Computed values

## Cs4AgAuAs2 [C2/m]
r2SCAN+rVV10 results
m_e* at 6° from [101]: 0.34 mₑ
m_e* at 19° from [10−1]: 0.36 mₑ
electron effective mass along the b axis: 0.53 mₑ

## omega-niobium [P6/mmm]
DFT (r2SCAN) results
plasma energy: 6.45 eV
square root of the mean-square Fermi velocity: 5.68 ×10⁵ m/s
resistivity–mean free path product (ρλ): 7.20 ×10⁻¹⁶ Ω m²
smallest principal plasma frequency: 5.44 eV
Drude plasma energy (maximum over directions): 8.09 eV
ρ × λ (best axis): 5.09 ×10⁻¹⁶ Ω m²
measured: Nb (Im-3m): plasma energy 7.91 eV (from infrared Drude fit, optical), product of resistivity and mean free path 3.7 10⁻¹⁶ Ω m² (the empirical constant of Goodman and Kuhn)